DFT results

According to WC, CdPb₄S₄Se (R3m) has a calculated smallest direct gap of 0.516 eV.
According to GGA-PBEsol, YScIn₂N₄ (I4̄m2) has a calculated smallest direct gap of 1.300 eV.
According to OFR2, monoclinic Cu2SiS3 (Cc) has a calculated smallest direct gap of 1.294 eV. As measured, it has a band gap of 2.56 eV (powder).
At the HSE level, high tridymite (SiO₂) (sheared by +2.4% between the [11̄00] and [0001] axes) shows a calculated smallest direct gap of 7.180 eV, an energy relative to the unstrained cell of 1.499 meV/atom and a shear stress of 1.183 GPa. In the lab, unstrained SiO2 (P42/mnm) shows an optical gap of 8.75 eV (single crystal, 290 K, optical absorption threshold).
At the TM level, HgTa₂O₆ (P4₂/mnm) (-3% equibiaxial strain in (001)) shows a calculated smallest direct gap of 2.328 eV.
At the TM level, BaSrPCl (R3m) shows a calculated smallest direct gap of 1.257 eV.
At the SCAN0 level, AgAlGeS₄ (I4̄) (uniaxially strained by +1% along [001]) shows a calculated smallest direct gap of 4.297 eV and a median energy of the optical transitions of 7.848 eV.
According to HSE, TiSeO₅ (C2/c) has a calculated smallest direct gap of 3.765 eV.
At the r²SCAN level, Y₂CuAgSe₄ (Pm) (+2.4% biaxial (001) strain at constant perpendicular cell length) shows a calculated smallest direct gap of 1.701 eV.
At the HSE06+D3(BJ) level, Hf₃ZrS₇Se (P3m1) shows a calculated smallest direct gap of 1.901 eV and a median energy of the optical transitions of 5.554 eV.
According to HSE, Cs₆OSe₂ (P3̄m1) (P = 1 GPa) has a calculated smallest direct gap of 3.075 eV and a hole mass (harmonic mean over directions) of 1.135 m_e.
At the r²SCAN level, Mg₅BeNiS₈ (Immm) shows a calculated smallest direct gap of 0.787 eV.
According to HSE, MgCdHg₂Se₄ (P3m1) (-2% equibiaxial strain in (0001)) has a calculated smallest direct gap of 0.549 eV.
According to HSE03, KBe₂BO₃F₂ (R3̄c) has a calculated smallest direct gap of 7.889 eV. Experimentally, KBe2BO3F2 (R32) has an optical gap of 8.45 eV (UV absorption edge).
At the B3PW91 level, AgHg2AlSe4 (I-42m) shows a calculated smallest direct gap of 1.232 eV.
According to HSE, BeHg₄Te₅ (I4̄) (+2.4% equibiaxial strain in (001)) has a calculated smallest direct gap of 0.481 eV.